Task: estimate the SOGGA result for Tl₂ZrF₆ (space group P3̄m1) (pressure: 5 GPa).
Answer: low-frequency dielectric constant 17.7

Task: estimate the PBEsol result for ordered In₀.₄Ga₀.₄Al₀.₂As₀.₄P₀.₆ (space group Cm) (remark: doubtful).
Answer: low-frequency dielectric constant 13.9

Task: estimate the r2SCAN result for LiVF₆ (space group Fm3̄m).
Answer: low-frequency dielectric constant 7.0

Q: What does r2SCAN give for CdZn4Se4Te (space group Cm) (on the lattice of MgZn4Se4Te)?
A: The low-frequency dielectric constant is 9.8.

Task: estimate the r2SCAN result for ordered In₀.₂Al₀.₈Sb (space group Imm2) (+3% biaxial strain in (001), no Poisson relaxation) (remark: doubtful).
Answer: low-frequency dielectric constant 13.4

Q: What does r2SCAN give for ordered Sr₀.₅Ca₀.₅I₂ (space group Cmmm)?
A: The low-frequency dielectric constant is 7.0.

Q: What does r2SCAN give for double perovskite Ca₃WO₆ (+0.75% [100]/[010] shear strain)?
A: The low-frequency dielectric constant is 24.0.
When unstrained Ca3WO6 (P21/c) is measured, the static permittivity is 15.3 (polycrystal, microwave dielectric measurement).

Task: estimate the r²SCAN+D4 result for Si₂CN₄ (space group Aea2) (under biaxial strain of +0.5% in the (001) plane).
Answer: low-frequency dielectric constant 6.3

Q: What does PBEsol give for CsK₂Nb₃O₉ (space group P3m1)?
A: The low-frequency dielectric constant is 27.1.

Q: What does r2SCAN give for Na2AgF3 (space group Immm)?
A: The low-frequency dielectric constant is 6.8.

Task: estimate the r2SCAN result for LiHgBiF₆ (space group P3) (ε_[0001] = +0.5%, uniaxial).
Answer: low-frequency dielectric constant 38.0

Q: What does PBEsol give for Mg₃Zn₃S₂Te₃Se (space group Cm) (under uniaxial strain of +2% in the [010] direction, other dimensions fixed)?
A: The low-frequency dielectric constant is 9.7.

Task: estimate the PBEsol result for chalcopyrite AgAlSe₂ (ε_[001] = +2%, uniaxial) (remark: doubtful).
Answer: low-frequency dielectric constant 9.6

Task: estimate the r2SCAN result for TlHfS₂Cl (space group P2₁/m) (under uniaxial strain of +3% in the [010] direction, other dimensions fixed).
Answer: low-frequency dielectric constant 24.9

Q: What does PBEsol give for ordered Mg₀.₅Cd₀.₅HOF (space group Pm)?
A: The low-frequency dielectric constant is 7.6.

Q: What does r2SCAN give for Sr₂OPo (space group P4/nmm)?
A: The low-frequency dielectric constant is 13.0.

Q: What does r²SCAN+D3(BJ) give for InGaSSe₂ (space group Cc) (under biaxial strain of -1.5% in the (010) plane)?
A: The low-frequency dielectric constant is 11.0.

Task: estimate the PBEsol result for SrPdH₄ (space group Immm) (+3% [001]/[100] shear strain).
Answer: low-frequency dielectric constant 12.5

Q: What does PBEsol give for KLuSe₂ (space group P3̄m1)?
A: The low-frequency dielectric constant is 12.8.

Task: estimate the PBEsol result for Au2Al2Se3S (space group P1) (remark: doubtful).
Answer: low-frequency dielectric constant 14.7

Q: What does PBEsol give for Ag₂HgBr₂I₂ (space group P1) (remark: doubtful)?
A: The low-frequency dielectric constant is 9.2.

Task: estimate the PBEsol result for Y₂S₃ (space group Fddd).
Answer: low-frequency dielectric constant 15.6

Task: estimate the PBEsol result for GaAlO₃ (space group Cm) (remark: doubtful: it relaxed to a cell whose proportions differ from the given one's by over 8%).
Answer: low-frequency dielectric constant 6.0

Task: estimate the PBEsol result for MgSe (space group P42/mnm) (-0.8% biaxial strain in the (100) plane).
Answer: low-frequency dielectric constant 7.0